dhcp metallic silver by GGA-PBEsol → a 2.875 angstrom, length of lattice vector c 9.343 angstrom, mass density 10.71 g/cc, average nearest-neighbor distance 2.865 angstrom, minimum interatomic distance 2.865 angstrom; vs measured: a = 2.886, c = 10 Å (diffraction); Ag (Fm-3m): density 10.5 g/cm³ (bulk)
4H-carborundum (P6₃mc) by GGA-PBEsol → a 3.078 angstrom, length of lattice vector c 10.08 angstrom, mass density 3.221 g/cc, average nearest-neighbor distance 1.885 angstrom, minimum pair distance r_min (H atoms omitted) 1.883 angstrom; vs measured: a = 3.073, c = 10.05 Å (4H), density 3.21 g/cm³ (4-layer polytype, ceramic, sintered, mixed 4H/6H, powder with 0.6 wt% O)
cubic cobalt metal (Fm3̄m), Mn_{Co}, 3.7% Mn doping by GGA-PBEsol → a 3.476 angstrom, average bond length at the dopant site (12 nearest neighbors) 2.486 angstrom, ΔV/V (per-atom volumes) 0.433 %
CdI2-type MgBr2 (P-3m1), under -0.5% of biaxial strain in the (0001) plane by PBE+D3(BJ) → a 3.795 angstrom, length of lattice vector c 6.287 angstrom; vs measured: unstrained MgBr2 (P-3m1): a = 3.81, c = 6.26 Å (powder X-ray diffraction)
Mo4GaS8 (F-43m) by GGA-PBE → a 9.814 angstrom; vs measured: a = 9.74 Å (diffraction)
alpha-lanthanum disulphide (P2₁/c) by GGA-PBEsol → a 8.100 angstrom, cell length b 4.074 angstrom, length of lattice vector c 8.070 angstrom
monoclinic sodium cuprate(III) (C2/m) by GGA-PBE → a 6.665 angstrom, cell length b 2.771 angstrom, length of lattice vector c 6.121 angstrom, mass density 4.032 g/cc, average nearest-neighbor distance 1.992 angstrom, Na–neighbour distance averaged over the 6 closest atoms 2.419 angstrom; vs measured: a = 6.351, b = 2.747, c = 6.103 Å (powder, time-of-flight neutron diffraction, on the paper's own axes)
Al3N2P (P3m1), Sc substituting for Al (site 3 of 6), 1 in 18 by GGA-PBE → a 3.385 angstrom, length of lattice vector c 16.59 angstrom, average bond length at the dopant site (3 nearest neighbors) 2.169 angstrom, ΔV/V (per-atom volumes) 1.630 %